According to r²SCAN, VTiN2 [C2/m, no. 12] (uniaxial strain ∥ [001]: +1.5%) has a density of states within about 0.2 eV of the Fermi level of 0.326 states/eV per atom, an energy relative to the unstrained cell of 2.483 meV/atom and a uniaxial stress, positive in tension of 6.031 GPa. According to LDA (VWN), GaTaY [P4/nmm, no. 129] has a density of states within about 0.2 eV of the Fermi level of 0.718 states/eV per atom. At the r²SCAN level, CuMgSSe [R3m, no. 160] shows a density of states within about 0.2 eV of the Fermi level of 0.610 states/eV per atom. According to WC, PdCoFe2 [I4/mmm, no. 139] has a density of states within about 0.2 eV of the Fermi level of 0.932 states/eV per atom, a mean Fermi velocity of 3.245 10⁵ m/s, a spin polarisation near the Fermi level of -58.24 % and a largest spin moment on one atom of 2.698 μB. According to GGA-PBEsol, γ-MoC (under +5.4% shear between [0001] and [11-20]) has a density of states within about 0.2 eV of the Fermi level of 0.224 states/eV per atom, a mean Fermi velocity of 5.566 10⁵ m/s, an energy relative to the unstrained cell of 25.58 meV/atom and a shear stress of 14.79 GPa. At the HSE level, PdS2 [Pnnm] (+3.6% biaxial strain in the (100) plane) shows a density of states within about 0.2 eV of the Fermi level of 0.403 states/eV per atom. As measured, URu2Si2 (I4/mmm) has an ordered moment of 0.03 μB (for U, approximate saturation moment). At the GGA-PBEsol level, URu2Si2 [I4/mmm] (remark: not the ground state) shows a density of states within about 0.2 eV of the Fermi level of 1.139 states/eV per atom, a spin polarisation near the Fermi level of 50.97 % and a largest spin moment on one atom of 1.541 μB. According to r²SCAN, ZnPd2Rh5 [I4/mmm, no. 139] (lattice parameters set to Pt5Pd2Zn values) has a density of states within about 0.2 eV of the Fermi level of 1.487 states/eV per atom. At the MS2 level, WSrPO2 [P4/mmm, no. 123] (4 GPa) shows a density of states within about 0.2 eV of the Fermi level of 0.250 states/eV per atom. At the SCAN level, PdMoTiHf [P4mm, no. 99] (+1.2% biaxial strain parallel to (001)) shows a density of states within about 0.2 eV of the Fermi level of 0.652 states/eV per atom, a mean Fermi velocity of 3.866 10⁵ m/s, an energy relative to the unstrained cell of 4.300 meV/atom and a mean in-plane stress, positive in tension of 3.588 GPa. At the LDA (VWN) level, W2B [I4/mcm] (-2.25% uniaxial strain along [001]) shows a density of states within about 0.2 eV of the Fermi level of 0.608 states/eV per atom. At the LDA (VWN) level, Hg3Ir2Sc3 [P-62m, no. 189] shows a density of states within about 0.2 eV of the Fermi level of 0.680 states/eV per atom. At the GGA-PBEsol level, AlHfGe [Cmcm, no. 63] (+0.75% biaxial strain parallel to (001)) shows a density of states within about 0.2 eV of the Fermi level of 0.425 states/eV per atom, an energy relative to the unstrained cell of 0.801 meV/atom and a mean in-plane stress, positive in tension of 1.150 GPa. In experiments on Fe2B (I4/mcm), the ordered moment is 1.9 μB (tetragonal CuAl2-type, for Fe). At the r2SCAN+rVV10 level, Fe2B [I4/mcm, no. 140] shows a density of states within about 0.2 eV of the Fermi level of 0.474 states/eV per atom, a spin polarisation near the Fermi level of -51.65 % and a largest spin moment on one atom of 2.431 μB. At the TM level, Pb2Se3 [R-3c] (-1% biaxial strain in the (0001) plane) shows a density of states within about 0.2 eV of the Fermi level of 0.834 states/eV per atom. At the TASK level, InFe6Si [R-3m, no. 166] (FM ordering) shows a density of states within about 0.2 eV of the Fermi level of 0.666 states/eV per atom, a spin polarisation near the Fermi level of -59.33 % and a largest spin moment on one atom of 2.698 μB.